{"compound": "HfN2Nb(110)", "space_group": "Pbcm, #57", "system": "8.0 Å slab", "method": "BEEF-vdW", "density of states within about 0.2 eV of the Fermi level [states/eV per atom]": 0.509}
{"compound": "AgAl4Co2(11-20)", "space_group": "R-3m, #166", "system": "5.6 Å slab", "method": "MS0", "density of states within about 0.2 eV of the Fermi level [states/eV per atom]": 0.486, "spin polarisation near the Fermi level [%]": -19.79, "largest spin moment on one atom [μB]": 1.596}
{"compound": "Ta3Mo", "space_group": "Immm", "method": "r²SCAN+SOC", "density of states within about 0.2 eV of the Fermi level [states/eV per atom]": 0.882, "mean Fermi velocity [10⁵ m/s]": 4.689}
{"compound": "Si3Yb5(10-11)", "space_group": "P6_3/mcm, #193", "system": "4.8 Å slab", "method": "r2SCAN meta-GGA", "remark": "doubtful", "density of states within about 0.2 eV of the Fermi level [states/eV per atom]": 6.024}
{"compound": "SiTbTi(100)", "space_group": "P4/nmm, #129", "system": "4.0 Å slab", "method": "DFT (PBEsol)", "remark": "doubtful", "density of states within about 0.2 eV of the Fermi level [states/eV per atom]": 3.258}
{"compound": "HfIr2Mg(110)", "space_group": "Fm-3m, #225", "system": "4.5 Å slab", "method": "r2SCAN meta-GGA", "remark": "doubtful", "density of states within about 0.2 eV of the Fermi level [states/eV per atom]": 0.344}
{"compound": "Nb2O8RuW(010)", "space_group": "Cmmm, #65", "system": "10.3 Å slab", "method": "DFT (PBEsol)", "density of states within about 0.2 eV of the Fermi level [states/eV per atom]": 0.627}
{"compound": "Ag4Cu3(001)", "space_group": "C2/m, #12", "system": "22.6 Å slab", "method": "HISS", "density of states within about 0.2 eV of the Fermi level [states/eV per atom]": 0.222}
{"compound": "Ga2Pd6Sc", "space_group": "C2/m, #12", "method": "vdW-DF-cx", "density of states within about 0.2 eV of the Fermi level [states/eV per atom]": 0.408}
{"compound": "Au4CuPd3(010)", "space_group": "C2/m, #12", "system": "6.0 Å slab", "method": "HISS", "remark": "doubtful", "density of states within about 0.2 eV of the Fermi level [states/eV per atom]": 0.296}
{"compound": "TaV5W4", "space_group": "P4/mmm", "system": "(110) surface, 8.7 Å film", "method": "r²SCAN+SOC", "density of states within about 0.2 eV of the Fermi level [states/eV per atom]": 0.958}
{"compound": "MoTa(010)", "space_group": "C2/m, #12", "system": "4.5 Å slab", "method": "HISS+SOC", "density of states within about 0.2 eV of the Fermi level [states/eV per atom]": 0.845}
{"compound": "HfNTi", "space_group": "C2/m, #12", "method": "MS-B86bl", "density of states within about 0.2 eV of the Fermi level [states/eV per atom]": 0.743}
{"compound": "Ru5Pt2", "space_group": "Immm", "system": "(010) surface, 9.5 Å film", "method": "r2SCAN meta-GGA", "density of states within about 0.2 eV of the Fermi level [states/eV per atom]": 1.235}
{"compound": "PrAgSb2", "space_group": "P4/nmm", "measured": "ordered moment = 2.95 μB (for Pr, 1.4 K, neutron powder diffraction)", "method": "HSE06 hybrid DFT", "density of states within about 0.2 eV of the Fermi level [states/eV per atom]": 0.844, "spin polarisation near the Fermi level [%]": 71.78, "largest spin moment on one atom [μB]": 2.201}
{"compound": "BPdPt2(100)", "space_group": "Cmcm, #63", "system": "8.4 Å slab", "method": "DFT-LDA", "density of states within about 0.2 eV of the Fermi level [states/eV per atom]": 0.563}
{"compound": "NdCu2In", "space_group": "Fm-3m", "system": "(110) surface, 4.7 Å film", "method": "LDA+U", "density of states within about 0.2 eV of the Fermi level [states/eV per atom]": 1.256, "spin polarisation near the Fermi level [%]": 47.27, "largest spin moment on one atom [μB]": 2.953}
{"compound": "φ-AgIn2", "space_group": "I4/mcm", "system": "(100) surface, 10.2 Å film", "method": "BEEF-vdW", "density of states within about 0.2 eV of the Fermi level [states/eV per atom]": 0.473}
{"compound": "CoIr4", "system": "slab model of the (0001) surface, slab thickness ca. 11 Å, Miller indices {111} in the underlying cubic lattice, Pt substitution at the outermost Ir positions", "method": "DFT (PBEsol)", "density of states within about 0.2 eV of the Fermi level [states/eV per atom]": 1.122, "spin polarisation near the Fermi level [%]": -7.46, "largest spin moment on one atom [μB]": 1.306}
{"compound": "B2W3(101)", "space_group": "P4/mbm, #127", "system": "8.4 Å slab", "method": "DFT (PBEsol)", "density of states within about 0.2 eV of the Fermi level [states/eV per atom]": 0.576}
{"compound": "Co2FeNi2Pt3(110)", "space_group": "P4mm, #99", "system": "9.4 Å slab", "method": "DFT (PBEsol)", "density of states within about 0.2 eV of the Fermi level [states/eV per atom]": 1.295, "spin polarisation near the Fermi level [%]": -58.19, "largest spin moment on one atom [μB]": 3.005}
{"compound": "Al4FeGe2Sc2(100)", "space_group": "I4/mmm, #139", "system": "4.0 Å slab", "method": "r2SCAN meta-GGA", "density of states within about 0.2 eV of the Fermi level [states/eV per atom]": 0.345, "spin polarisation near the Fermi level [%]": 8.15, "largest spin moment on one atom [μB]": 2.342}
{"compound": "InPtY2", "system": "slab model of the (110) surface, ≈10-Å-thick layer, indices in the ordered crystal's lattice basis", "method": "optB86b-vdW", "density of states within about 0.2 eV of the Fermi level [states/eV per atom]": 0.695}
{"compound": "SrNiAl2", "space_group": "R3m", "system": "(11-20) surface, 8.4 Å film", "method": "vdW-DF3-opt1", "remark": "doubtful", "density of states within about 0.2 eV of the Fermi level [states/eV per atom]": 0.587}
{"compound": "RuTa", "system": "slab model of the (010) surface, approximately 10 Å thick, with Ni on the outermost Ru sites", "method": "HSE12s", "density of states within about 0.2 eV of the Fermi level [states/eV per atom]": 0.990}
{"compound": "Mg3Y3Cu2Ga", "space_group": "P-62m", "system": "(10-10) surface, 19.3 Å film", "method": "DFT-LDA", "density of states within about 0.2 eV of the Fermi level [states/eV per atom]": 0.757}
{"compound": "Au2Si2Yb", "system": "slab model of the (100) surface, ca. 11 Å thick", "method": "r2SCAN meta-GGA", "density of states within about 0.2 eV of the Fermi level [states/eV per atom]": 0.375}
{"compound": "ζ-C3V4(10-11)", "system": "12.5 Å slab", "method": "BLYP", "density of states within about 0.2 eV of the Fermi level [states/eV per atom]": 0.578}
{"compound": "Ba2TaS2Se2", "space_group": "I4/mmm", "system": "(100) surface, 11.9 Å film", "method": "DFT (PBEsol)", "density of states within about 0.2 eV of the Fermi level [states/eV per atom]": 0.427}
{"compound": "PdPt4Ti5", "space_group": "P4/mmm, #123", "method": "r2SCAN meta-GGA", "density of states within about 0.2 eV of the Fermi level [states/eV per atom]": 1.028}
{"compound": "Ge3Se4(110)", "space_group": "C2/m, #12", "system": "14.3 Å slab", "method": "HSE06 hybrid DFT", "density of states within about 0.2 eV of the Fermi level [states/eV per atom]": 0.160}
{"compound": "Au3Pt(11-20)", "space_group": "P-6m2, #187", "system": "5.6 Å slab", "method": "r2SCAN meta-GGA", "density of states within about 0.2 eV of the Fermi level [states/eV per atom]": 0.444}